Computed values

[HSE] SnI2 in C2/m, sheet, 1 layer: theoretical E_gap = 2.70 eV [expt.: SnI2 (C2/m): optical gap 2.57 eV (the direct exciton band, at 13 K, by polarised reflectivity, on a single crystal)]
[r2SCAN-L] ScHfPtPd in F-43m, neutral Hf vacancy, 32-atom cell: average DOS within approximately ±0.4 eV of the Fermi level = 0.649 states/eV per atom
[PET-MAD-S 1.6 (machine-learned potential)] tantalum niobium germanide TaNb2Ge2 in No. 127, (100) surface plane, 3.4 Å film: surface energy = 2.39 J m-2
[HSE] AuHf4GeN2 in No. 187, (11-20) surface plane, 8.0 Å film: average DOS within approximately ±0.2 eV of the Fermi level = 0.378 states/eV per atom
[r2SCAN+D3(BJ)] indium selenide InSe3 in No. 1, bismuth replacing selenium (site 6 of 6), 2.78% Bi: total spin moment per cell = 1 μ_B, highest spin moment of any atom = 0.317 μ_B
[r²SCAN] Mg-Sc-Rh compound Mg3Sc4Rh in No. 123, neutral vacancy on the scandium sublattice (12-fold site), 32-atom cell (remark: doubtful): total spin moment per cell = 1.734 μ_B
[r2SCAN+rVV10] InAlPSb in R3m: atomic volume = 27.0 Å³ per atom
[rVV10] hafnium zirconium tin selenide Hf2ZrSnSe8 in No. 10, chlorine replacing selenium (site 2 of 4), 1 in 16: average DOS within approximately ±0.4 eV of the Fermi level = 0.158 states/eV per atom
[r2SCAN+SOC] Pd-Au-Sn compound Pd2AuSn4 in No. 166, (10-11) surface plane, 3.7 Å film: electron work function = 4.36 eV
[HSE] Ba-Sn-Bi compound Ba2SnBi2 in No. 71, (001) surface plane, 10.2 Å film: theoretical E_gap = 0.00 eV
[r²SCAN] CoCs2S2F in No. 164, neutral antisite cobalt on the sulfur sublattice, 24-atom cell (remark: doubtful): total spin moment per cell = 5 μ_B, highest spin moment of any atom = 1.557 μ_B
[GGA-PBEsol] Mn-Ir-Ga compound Mn3Ir4Ga in No. 47, neutral vacancy on the gallium sublattice, 32-atom cell (remark: doubtful): average DOS within approximately ±0.4 eV of the Fermi level = 0.716 states/eV per atom, near-EF spin polarization = 7.06 %, total spin moment per cell = 13.15 μ_B, highest spin moment of any atom = 2.941 μ_B
[r²SCAN] zinc titanium fluoride ZnTiF6 in No. 225, neutral antisite zinc on the titanium sublattice, 32-atom cell, from the pure elements (remark: doubtful: a reported test of magnetic order or of stability may not show what is said of it): energy of formation = 11.62 eV
[LDA] zirconium nickel phosphide Zr4NiP in No. 124, (101) surface plane, 8.1 Å film: average DOS within approximately ±0.2 eV of the Fermi level = 1.020 states/eV per atom
[AM05] W-Ni-Zn compound WNi3Zn2 in No. 123, (101) surface plane, 12.9 Å film: electron work function = 4.08 eV
[r²SCAN] Sr-Pd-Ag compound SrPd4Ag in No. 216: unit-cell parameter a = 7.620 Å
[PET-OMat-S (machine-learned potential)] Ti-V-W compound Ti2V2W3 in No. 166, (10-11) surface plane, 3.7 Å film: surface energy = 2.48 J m-2
[GGA-PBEsol] magnesium chromium oxide MgCrO4 in No. 12, phosphorus replacing oxygen (site 3 of 5), 1 in 32: energy of substitution = 4.61 eV
[PET-OMat-S (machine-learned potential)] wolframite-type FeMoO4 in P2/c: compression modulus = 120 GPa
[HSE] Fe3Co2Ni5 in P3m1: average DOS within approximately ±0.4 eV of the Fermi level = 0.461 states/eV per atom, near-EF spin polarization = -53.53 %, highest spin moment of any atom = 3.120 μ_B
[GGA-PBEsol] DyIr2Si2 in I4/mmm, (100) surface, 4.0 Å film: net spin moment = 0.92 Bohr magnetons per atom
[MACE-MPA-0 (machine-learned potential)] calcium magnesium sulfide Ca5MgS6 in No. 12, (010) surface plane, 17.7 Å film: surface energy = 0.87 J m-2
[GGA-PBEsol] CrPt5 in P4/mmm, (101) surface, 10.6 Å film (remark: doubtful): average DOS within approximately ±0.2 eV of the Fermi level = 1.257 states/eV per atom
[LDA] Rh-Co compound RhCo4 in No. 139: net spin moment = 1.30 Bohr magnetons per atom
[HSE] Po in Pm-3m, (311) surface, 5.0 Å film: average DOS within approximately ±0.2 eV of the Fermi level = 0.525 states/eV per atom
[r²SCAN] fluorite-type Al2Pt in No. 225, iron replacing platinum, 1 in 16: average DOS within approximately ±0.4 eV of the Fermi level = 0.388 states/eV per atom, near-EF spin polarization = -4.12 %, highest spin moment of any atom = 2.092 μ_B
[MGGAC] ζ-V2O5 in C2/m: theoretical largest gap near EF = 1.950 eV, theoretical highest occupied to lowest unoccupied eigenvalue gap = 1.950 eV [expt.: V2O5 (Pmmn): optical gap 2.31 eV (powder, diffuse reflectance)]
[GGA-PBEsol] Hf3PtAl3Ge2 in P-62m: elastic constant C33 = 218.7 GPa, elastic constant C44 = 69.74 GPa, Poisson's ratio from the Hill-averaged bulk and shear moduli = 0.368, polycrystalline longitudinal sound velocity = 4.311 km s⁻¹, transverse acoustic velocity vT in polycrystalline form = 1.969 km s⁻¹, Debye temperature derived from elastic moduli = 257.2 K
[HISS] TaCo4Ga3 in I4/mmm, (100) surface, 6.1 Å film: theoretical E_gap = 0.00 eV
[PET-OMAD-S (machine-learned potential)] Ir-Sn compound Ir2Sn3 in No. 15: compression modulus = 118 GPa
[HSE] PdAl4Si in I41/amd, neutral Al vacancy, 48-atom cell: average DOS within approximately ±0.4 eV of the Fermi level = 0.225 states/eV per atom
[GGA-PBEsol] hafnium tantalum tungsten carbide HfTa2WC4 in No. 10: atomic volume = 11.0 Å³ per atom